Crystal	Symmetry	System	Theory	Remark	Result	expt.
Ti2SiGe	Pmmm, orthorhombic	under biaxial strain of +3% in the (001) plane	DFT-PBEsol	-	N(E) within ~0.2 eV of EF 0.570 states/eV per atom; mean biaxial stress (tension positive) 4.765 GPa	-
Ag3Pt	Pm-3m, cubic	-	DFT-PBEsol	-	volume 16 Å^3/atom	-
ZrMo2O8	-	two-dimensional (2D) nanosheet	DFT (r2SCAN)	doubtful: it includes the strain energy of another functional's geometry	ΔEf -2.5 eV per atom	-
alpha-Sn	Fd-3m, cubic	-	DFT (LDA)	-	compression modulus 46 GPa	bulk modulus = 42.6 GPa (α (diamond cubic))
CdZn2O3	Cm, monoclinic	under biaxial strain of +2.4% in the (001) plane	PET-OMat-S (machine-learned potential)	-	volume 14 Å^3/atom	-
GaAlN2	P3m1, trigonal	uniaxial strain ε = -1% along [1-100]	DFT-PBE	-	average electron effective mass 0.24 m₀	-
Sr2IrCoO6	I4/m	-	DFT-PBE	-	ρ 7.011 g/cm3; average nearest-neighbor distance 2.100 Å; unit cell dimension a 5.561 Å; cell length c 8.003 Å; average Co-site bond length (6 nearest neighbors) 2.015 Å	-
Mo2SSe3	P-6m2	-	PET-OMat-S+D3(BJ) (machine-learned potential)	-	volume 19 Å^3/atom	-
Pd4Al3Sn	R3, rhombohedral	-	DFT-PBE	-	volume 16 Å^3/atom	-
wurtzite GaN	P63mc	-	DFT-PBEsol	-	volume 11 Å^3/atom	volume = 11.52 Å³/atom (diffraction)
Mn2ZrTiO6	R3, rhombohedral	-	hybrid DFT (HSE06)	-	theoretical E_gap 3.6 eV	-
SrIn4	I4/mmm, tetragonal	-	r²SCAN+D3(BJ)	doubtful: it includes the strain energy of another functional's geometry	ΔEf -0.4 eV per atom	-
CoPtPdMn	Pmmm, orthorhombic	-	PET-OMat-S (machine-learned potential)	not the ground state; without LO-TO splitting	maximum zone-center phonon frequency (no LO-TO splitting) 227 cm^-1	-
Cd2AsCl	P3m1, trigonal	at p = 4.5 GPa	DFT-PBEsol	-	unit cell dimension a 4.521 Å; cell length c 5.452 Å; ρ 5.767 g/cm3; average nearest-neighbor distance 2.610 Å; shortest Cl–neighbor distance in the first coordination shell 2.610 Å; first-shell Cl bond distance (max.) 2.724 Å	-
TiB	Pnma	+1.6% biaxial strain in the (001) plane	PET-OMAD-S (machine-learned potential)	-	volume 11 Å^3/atom	unstrained TiB (Pnma): volume = 10.67 Å³/atom (diffraction)
GeSi4	R-3m, rhombohedral	uniaxial strain ε = +1.5% along [1-100]	DFT-PBE	-	cell length c 47.66 Å; ρ 2.897 g/cm3; average nearest-neighbor distance 2.375 Å; shortest Ge–neighbor distance in the first coordination shell 2.405 Å; first-shell Ge bond distance (max.) 2.486 Å; average lateral strain -0.289 %	-
MgZnO2	P3m1, trigonal	under biaxial strain of -4.5% in the (0001) plane	DFT-PBEsol	without LO-TO splitting	maximum zone-center phonon frequency (no LO-TO splitting) 573 cm^-1	-
Sn3SSeTe	I4mm	+2% biaxial strain in the (100) plane	DFT (LDA)	doubtful: the gap is so narrow that the bands may be crossed or inverted	theoretical Eg^dir 0.311 eV	-
GdZnPO	R-3m, rhombohedral	-	DFT-PBEsol	-	ΔEf -1.9 eV per atom	-
GaTe	-	sheet, +6% uniaxial strain in its plane, at right angles to a shortest lattice vector	DFT-PBE	-	E_vac − E_VBM 5.2 eV	-
SnSi2CGe2	Imm2, orthorhombic	under biaxial strain of +1% in the (001) plane	MACE-MPA-0 (machine-learned potential)	doubtful: it relaxed to a cell whose proportions differ from the given one's by over 8%	total energy per atom referenced to zero strain 0.923 meV atom⁻¹; mean biaxial stress (tension positive) 0.753 GPa	-
P	Cmce, orthorhombic	at p = 2 GPa	PBE+D3(BJ)	-	change in cell volume -6.749 %	-
Hg2ZnTe3	Imm2, orthorhombic	uniaxial strain ε = +3% along [010]	CHGNet 0.3.0 (machine-learned potential)	doubtful: it relaxed to a cell whose proportions differ from the given one's by over 8%	volume 34 Å^3/atom	-
Mo2HfCN2	I4/mmm, tetragonal	-	PW91	-	N(E) within ~0.2 eV of EF 0.579 states/eV per atom	-
ZrMoSiGe	Pmmm, orthorhombic	at p = 12 GPa	rev-vdW-DF2	-	volume 16 Å^3/atom	-
Ga3P2N	Cc, monoclinic	uniaxial strain ε = +2% along [100]	PET-MAD-S 1.6 (machine-learned potential)	-	volume 17 Å^3/atom	-
W2S3Te	P3m1, trigonal	-	HSE06@PBE	-	theoretical E_gap 1.0 eV	-
CaAgAs	P6_3/mmc, hexagonal	-	mBJ	-	theoretical E_gap 0.4 eV	-
MoReSe4	-	two-dimensional (2D) nanosheet	DFT (r2SCAN)	-	N(E) within ~0.2 eV of EF 0.462 states/eV per atom	-
Cu2SSe	P-6m2, hexagonal	at p = 4 GPa	DFT (LDA)	-	N(E) within ~0.2 eV of EF 0.616 states/eV per atom; ⟨vF⟩ 5.080 10⁵ m/s	-
Sr2TiIrO6	I4/m	-	DFT (r2SCAN)	-	volume 12 Å^3/atom	-
Dy2VAu2	P4/mbm, tetragonal	-	DFT-PBE	-	ΔEf -0.4 eV per atom	-